{"formula": "GaInP2", "sg": "Pmc21, #26", "xc": "PBE", "enthalpy of formation [eV per atom]": -0.3}
{"formula": "FeNi", "sg": "C2/m, #12", "xc": "PET-OMat-S (machine-learned potential)", "volume per atom [Å3/atom]": 11, "expt.": "FeNi (P4/mmm): volume = 11.49 Å³/atom (diffraction)"}
{"formula": "SiSn", "sg": "P3m1", "case": "neutral Si-on-Sn antisite, 36-atom cell", "xc": "PBE", "mean radial displacement of the defect's first coordination shell (positive outward) [Å]": -0.189, "largest atomic shift in the host crystal [Å]": 0.203}
{"formula": "Zn2CdMgO4", "sg": "P3m1, #156", "case": "neutral missing Mg atom (VMg), 32-atom cell", "xc": "revPBE", "remark": "doubtful: the moment doesn't fit the electron count, so bands are partly filled on this k-mesh", "total magnetization of the cell [μ_B]": 1.823, "highest spin magnetic moment among all atomic sites [μ_B]": 0.356}
{"formula": "Zn4Mg3O7", "sg": "R3m, #160", "case": "neutral missing O atom (VO) (site 4 of 7), 42-atom cell, from the pure elements", "xc": "PBE+D3", "remark": "doubtful: it includes the strain energy of another functional's geometry", "E_f [eV]": 5.5}
{"formula": "delafossite CuInO2", "sg": "R-3m", "case": "(10-10) surface, 3.8 Å film", "xc": "PBE+D3", "E_surf [J m⁻²]": 1.5}
{"formula": "SnSiGe2", "sg": "P3m1, #156", "case": "Ga atom occupying a Si lattice site (GaSi) (site 2 of 3), 1 in 9", "xc": "PBE", "unit-cell parameter a [Å]": 4.186, "cell parameter along the c axis [Å]": 20.48, "average distance from the impurity site to the 4 nearest atoms [Å]": 2.534, "ΔV_atom/V_atom [%]": 0.171}
{"formula": "SnGeO4", "sg": "Pmn21, #31", "xc": "HSE06", "calculated largest gap near E_F [eV]": 2.505, "calculated energy gap between occupied and unoccupied states [eV]": 2.505}
{"formula": "Al2GaAsP2", "sg": "Imm2, #44", "xc": "r2SCAN", "volume per atom [Å3/atom]": 21}
{"formula": "iron monoaluminide", "case": "slab model of the (110) surface, about 8 Å thick, with V for the outermost Al", "xc": "LDA", "remark": "doubtful", "WF [eV]": 5.0}
{"formula": "In3AlGa2N6", "sg": "Cm", "xc": "LDA", "remark": "doubtful: it includes the strain energy of another functional's geometry", "mixing energy relative to InGaN2 and InAlN2 in the Cm structure [meV per atom]": -1.883}
{"formula": "nantokite (copper(I) chloride)", "xc": "HSE06", "calculated E_g^dir [eV]": 2.350, "expt.": "band gap = 3.4 eV (0 K)"}
{"formula": "Ti2PbSrO6", "sg": "Pmm2, #25", "case": "neutral missing O atom (VO) (site 1 of 4), 40-atom cell", "xc": "PBEsol", "mean radial displacement of the defect's first coordination shell (positive outward) [Å]": 0.203, "largest atomic shift in the host crystal [Å]": 0.230}
{"formula": "VNb4Se8", "sg": "P63/mmc, #194", "xc": "HSE06", "highest spin magnetic moment among all atomic sites [μ_B]": 1.833}
{"formula": "tetragonal silicon disulfide", "case": "neutral native Si interstitial (Si_i), 30-atom cell, Si-rich", "xc": "PBE+D3(BJ)", "remark": "doubtful: it includes the strain energy of another functional's geometry", "E_f [eV]": 2.7}
{"formula": "SnGeSi4", "sg": "Imm2, #44", "xc": "revPBE", "calculated E_gap [eV]": 0.4}
{"formula": "InAlO3", "sg": "P63/mmc", "case": "neutral F interstitial, 30-atom cell, from the pure elements", "xc": "SevenNet-l3i5 (machine-learned potential)", "E_f [eV]": -0.9}
{"formula": "Sn2AuCu2Ag", "sg": "I4mm, #107", "xc": "PET-MAD-S 1.6 (machine-learned potential)", "volume per atom [Å3/atom]": 18}
{"formula": "CoAgCu2", "sg": "P4/mmm", "case": "(110) surface, 7.6 Å film", "xc": "EAM (force field)", "E_surf [J m⁻²]": 1.4}
{"formula": "InScO3", "sg": "R3c, #161", "case": "(11-20) slab, 10.8 Å film", "xc": "LDA", "IP [eV]": 6.9}
{"formula": "AlGaP2", "sg": "R3m, #160", "case": "(11-20) slab, 3.9 Å film", "xc": "RPBE", "IP [eV]": 5.7}
{"formula": "TiSc3N4", "sg": "Pm-3m, #221", "xc": "PBEsol", "volume per atom [Å3/atom]": 11}
{"formula": "delta3-molybdenum mononitride", "case": "W atom occupying a Mo lattice site (WMo) (site 2 of 2), 1 in 16", "xc": "PET-OMat-S (machine-learned potential)", "substitutional energy [eV]": 0.4}
{"formula": "Ta2Zr3C5", "sg": "C2/m, #12", "case": "W atom occupying a Zr lattice site (WZr) (site 2 of 2), 1 in 9", "xc": "PET-MAD-S 1.6 (machine-learned potential)", "substitutional energy [eV]": 2.7}